DFT results

SiC in Cmmm, +1.6% (001) biaxial strain by r2SCAN+D3(BJ) (remark: without LO-TO splitting) -> highest zone-center phonon frequency 1417 cm-1; vs measured: unstrained SiC (3-layer polytype, F-43m): highest zone-centre phonon = 795 cm⁻¹ (Raman)
Mg2Al2Se5 in P-3m1 by HSE06+D3 -> lattice constant a 3.861 Å, lattice constant c 16.14 Å, density 3.964 g/cm³, mean distance to the nearest neighbour 2.451 Å; vs measured: a = 3.88 Å
TaVIn in Imma by PBEsol -> volume 17 Å³/atom
MoMnFeAl in P4mm, +2.4% biaxial strain in the (100) plane by HSE06 -> density of states within about 0.2 eV of the Fermi level 0.200 states/eV per atom, mean Fermi velocity 4.101 10⁵ m/s, energy relative to the unstrained cell 21.00 meV/atom, mean in-plane stress, positive in tension 10.75 GPa